DFT results

With HSE06, we obtain for GaGe2P in I-42d a m_e* of 0.15 m_0.

Calculations on Li3CoO4 in Cmmm with HSE06 (remark: not the ground state; doubtful) yield a m_e* of 1.23 m_0.

Calculations on Ba3Ga3Ge2SbO14 in P321 with r2SCAN yield a m_e* of 0.39 m_0.

Calculations on MgCdZn2Te4 in Amm2 with LDA yield a m_e* of 0.09 m_0.

Calculations on Cd4SbAsBr2 in I-4 with PBEsol yield a m_e* of 0.06 m_0.

Calculations on Ba2CdO3 in Immm with PBEsol yield a m_e* of 0.35 m_0.

Calculations on Rb2MnCl5Br in I4mm with r2SCAN yield a m_e* of 0.84 m_0.

Calculations on CsBiS2 in R3m with SCAN yield a m_e* of 0.25 m_0.

With PBEsol, we obtain for Cd2GeS4 in I-42m a m_e* of 0.22 m_0.

With optPBE-vdW, we obtain for Ba3Sr3Se2Te4 in C2 (remark: doubtful) a m_e* of 0.40 m_0.

Calculations on CsGeP in P3m1 with PBEsol (remark: doubtful: the gap is so narrow that the bands may be inverted) yield a m_e* of 0.28 m_0.

With r2SCAN, we obtain for BeCd2Zn2S5 in Imm2 a m_e* of 0.21 m_0.

With PBEsol, we obtain for CdAl4As4S in R3m (remark: doubtful) a m_e* of 0.12 m_0.

With HSE06, we obtain for NaCaBi in F-43m a m_e* of 0.13 m_0.

With r2SCAN+D4, we obtain for GaAl4P5 in Imm2 (remark: doubtful) a m_e* of 0.33 m_0.

With PBEsol, we obtain for MgSc2SiO6 in R-3 a m_e* of 1.69 m_0.

Calculations on half-Heusler titanium cobalt antimonide (-0.75% isotropic strain within the (001) plane) with AM05 (remark: doubtful) yield a m_e* of 2.11 m_0.

With r2SCAN+D4, we obtain for Mg2SiTe4 in I-42m a m_e* of 0.63 m_0.

With r2SCAN, we obtain for Pb4GeTe5 in I4/mmm a m_e* of 1.07 m_0.

Calculations on CdMgAsO4F in C2/c with r2SCAN+D3(BJ)-ATM yield a m_e* of 0.36 m_0.

With r2SCAN, we obtain for FrCs4HBr4 in I4/m a m_e* of 0.62 m_0.

With PBEsol, we obtain for LiY2AuO2Te2 in P-4m2 a m_e* of 0.79 m_0.

With PBEsol+D3, we obtain for BeAg2SiS4 in I-42m a m_e* of 0.24 m_0.

As measured, CdGa2S4 (I-4) has an electron mass of 0.19 m_e (single crystal, in the basal plane, 10 K, analysis of measured exciton spectra). With HSE03, we obtain for cadmium thiogallate in P-42m a m_e* of 0.22 m_0.

Calculations on Cd3SnSe4 in I-42m with HSEsol (remark: doubtful) yield a m_e* of 0.31 m_0.

With PBEsol, we obtain for Al3GaSiO8 in Cm a m_e* of 0.37 m_0.

Calculations on AuAlSe2 in I-42d with TASK yield a m_e* of 0.15 m_0.

Calculations on Au2Ga2SSe3 in C2 with AM05 yield a m_e* of 0.11 m_0.

Calculations on CuAl2AsSe2 in I-4m2 with LDA yield a m_e* of 0.16 m_0.

Calculations on silver cadmium iodide in P-42m with TM yield a m_e* of 0.25 m_0.

Calculations on HfTi3Si2C6 in P3m1 with PBEsol (remark: doubtful) yield a m_e* of 0.71 m_0.

With HSE03, we obtain for In4AlSb3P2 in Cm a m_e* of 0.05 m_0.